## CaAg2 (Imma), -3% biaxial strain in the (010) plane
HSE06 results
computed band gap: 0.00 eV

## trigonal ordered Al0.5Ga0.5N (P3m1), superlattice with 4/4 periodicity
HSE06 results
computed band gap: 3.76 eV

## r-boron nitride, uniaxial [11-20] strain of +1%
LDA (VWN) results
computed band gap: 3.88 eV
measured: unstrained BN (3-layer polytype, R3m): optical gap = 5.95 eV (8 K, micro-photoluminescence)

## orthorhombic AuCrO2 (Cmcm)
HSE06 results
computed band gap: 2.34 eV

## orthorhombic YTeBr (Pmmn), +1% (001) biaxial strain
HSE06+D3 results
computed band gap: 2.13 eV

## Mg6ZnO7 (R-3m), at 4 GPa
HSE06 results
computed band gap: 5.58 eV

## orthorhombic cobalt arsenide sulfide (Pmn21), [010]–[001] shear strain: +1.2%
PBEsol results
computed band gap: 0.00 eV
measured: unstrained CoAsS (cobaltite, Pca21): band gap = 0.5 eV

## orthorhombic aluminum chloride oxide (Pmmn)
M06-2X results
computed band gap: 10.14 eV

## monoclinic CsKCdO2 (C2/m)
r2SCAN results
computed band gap: 1.75 eV

## tetragonal Cs2NiF5 (P4/mmm)
r²SCAN+rVV10 results
computed band gap: 1.46 eV

## α-MgCl2 (R-3m)
HSE06+D3 results
computed band gap: 7.05 eV
measured: band gap = 9.2 eV

## ZrNiZnAl (P-3m1), on the lattice of ZrNiAuAl
HSE12s+SOC results
computed band gap: 0.00 eV

## cubic MgHf3N4 (Pm-3m), [001]–[110] shear strain: +3.6%
PBEsol results
computed band gap: 0.00 eV

## rhombohedral LuScB2O6 (R-3), uniaxial [0001] strain of +1%
CAM-B3LYP results
computed band gap: 9.94 eV

## rhombohedral Sr3Zn3BiAs2H3 (R3), at 7.5 GPa
DD-r²SCANH results
computed band gap: 1.95 eV

## trigonal SrPbV2O8 (P-3)
CAM-B3LYP+SOC results
computed band gap: 7.01 eV